First-principles data

rhombohedral Al2O3 (R-3, no. 148) by GLLB-SC => computed band gap 9.48 eV; vs observed: Al2O3 (phase not stated): band gap 8.8 eV (direct)
Al4PAs3 (Pmm2) by revPBE (remark: doubtful) => directionally averaged hole effective mass (harmonic mean) 0.264 mₑ
monoclinic CdSn5S6 (Pm, no. 6), -1.5% (010) biaxial strain by optB88-vdW => computed band gap 0.67 eV
orthorhombic Cu3VSe2S2 (Cmm2, no. 35), -2.4% (010) biaxial strain by r2SCAN => directionally averaged hole effective mass (harmonic mean) 0.604 mₑ, total energy per atom referenced to zero strain 7.062 meV atom⁻¹, direction-averaged in-plane stress σ_ip (positive for tension) -2.263 GPa
ZnBiSbTe4, sheet by PBEsol => ionization potential 4.77 eV
trigonal ordered Cs0.5Li1.5S (P-3m1, no. 164) by PW91 => electron effective mass m* 0.44 mₑ
tetragonal LiLaAg2 (P4/mmm, no. 123), [110] axis strained uniaxially by +1.6% by PBEsol => volume 22.4 A^3/atom
Ti4Ta3VC8 (C2/m), +1.2% uniaxial strain along [001] by LDA (remark: doubtful: the average over energy may be far from the value at the Fermi level itself, and can even change the other way) => DOS within ~0.4 eV of E_F 0.349 states/eV per atom
Cd4SSe2Te (C2/m) by PBEsol => computed band gap 0.00 eV
NaCuTiN2 (P-4m2) by PBEsol => minimum optical phonon frequency ω_min at the Γ point (imaginary modes negative) 105.4 cm-1, relative permittivity ε_r (electronic contribution, averaged over directions) 7.684, directionally averaged long-wavelength refractive index 2.772
HfZr2N3 (P-3m1), +2% biaxial strain in the (0001) plane by PBE => volume 12.3 A^3/atom
cubic SrTiO3 (Pm-3m, no. 221), at a pressure of 4.5 GPa by PBEsol => bulk modulus B_0 206 GPa; vs observed: SrTiO3 (Pm-3m) at ambient pressure: bulk modulus 176 GPa
Ba2ZnMoO6 (Fm-3m) by PBE => volume 13.7 A^3/atom
cubic NaSn3 (Pm-3m, no. 221) by LDA (remark: doubtful) => mean Fermi velocity ⟨v_F⟩ 7.471 10⁵ m/s
double perovskite Ba2CaIrO6, under uniaxial strain of +2.4% in the [001] direction, other dimensions fixed by r2SCAN (remark: not the ground state) => largest local magnetic moment (spin contribution) 1.623 Bohr magnetons
cubic NiPdSi (F-43m, no. 216), lattice fixed to that of PtPdSi by PBEsol => DOS within ~0.2 eV of E_F 0.704 states/eV per atom, mean Fermi velocity ⟨v_F⟩ 4.658 10⁵ m/s, largest local magnetic moment (spin contribution) 0.000 Bohr magnetons
monoclinic TiSi2O6 (C2, no. 5) by SevenNet-0 (machine-learned potential) => volume 15.9 A^3/atom
alpha-CuAlCl4, [001] axis strained uniaxially by +1% by PBEsol => total energy per atom referenced to zero strain 0.121 meV atom⁻¹, uniaxial tensile stress (negative in compression) 0.140 GPa
monoclinic TaSi5Ge6 (C2, no. 5) by PBEsol => computed band gap 0.00 eV
monoclinic AlTaO4 (C2/m, no. 12), [010] axis strained uniaxially by +3% by HSE06@PBE => computed E_g (direct) 6.114 eV
rhombohedral LiAgFeNi3O8 (R3m, no. 160) by PBE+U => net spin moment 0.43 μB/atom
LiBi (P4/mmm), +0.8% uniaxial strain along [100] by PBEsol (remark: doubtful: the k-mesh, or the interpolation on it, may be too coarse) => lattice constant c 4.160 Å, theoretical density 7.802 g cm⁻³, nearest-neighbor distance averaged over all atoms 3.139 Å, distance from lithium to the closest atom in its first coordination shell 3.139 Å; vs observed: unstrained LiBi (α, L1_0, P4/mmm): a = 3.361, c = 4.24 Å; unstrained LiBi (tetragonal, P4/mmm): density 7.43 g/cm³ (X-ray)
monoclinic Pb4CdSe3Te2 (Cm, no. 8) by r2SCAN => directionally averaged hole effective mass (harmonic mean) 0.284 mₑ
monoclinic GaAl2BN4 (Pm, no. 6) by PBE (remark: without LO-TO splitting) => highest optical phonon frequency at Γ 906 cm-1
orthorhombic TiF2Br2 (Cmmm, no. 65), -0.8% (010) biaxial strain by PBE+D3(BJ) => largest Ti–ligand distance in the first coordination shell 1.940 Å, ε_⊥ (normal to the (010) plane) 0.175 %
B20 CoSi (P213) by PBE => theoretical density 6.665 g cm⁻³, nearest-neighbor distance averaged over all atoms 2.315 Å, unit-cell parameter a 4.426 Å, ⟨d⟩ from the Co site to its 7 NNs 2.372 Å; vs observed: density 6.65 g/cm³ (cubic), a = 4.444 Å (B20)
hexagonal HfVS4 (P-6m2, no. 187), +0.8% (0001) biaxial strain by PBE+D3(BJ) => net spin moment 0.13 μB/atom
cubic CsO4Cl, +3.6% (111) biaxial strain by PBE => total energy per atom referenced to zero strain 1.618 meV atom⁻¹, direction-averaged in-plane stress σ_ip (positive for tension) 0.459 GPa
Sr2ZrHfO6 (Fm-3m) by r2SCAN (remark: doubtful) => directionally averaged hole effective mass (harmonic mean) 1.261 mₑ
TaSnSe4, sheet by AM05 => DOS within ~0.2 eV of E_F 0.440 states/eV per atom
wurtzite GaAs by LDA => G_H 43.75 GPa, modulus of elasticity (Hill average) 110.1 GPa, elastic constant C11 140.6 GPa, elastic constant C12 50.91 GPa, elastic constant C13 34.44 GPa; vs observed: GaAs (F-43m): shear modulus 46.6 GPa, Young's modulus 119 GPa (single crystal)
cubic Cs2PtCl6 (Fm-3m, no. 225) by PBE => volume 33.0 A^3/atom; vs observed: volume 29.41 Å³/atom (diffraction)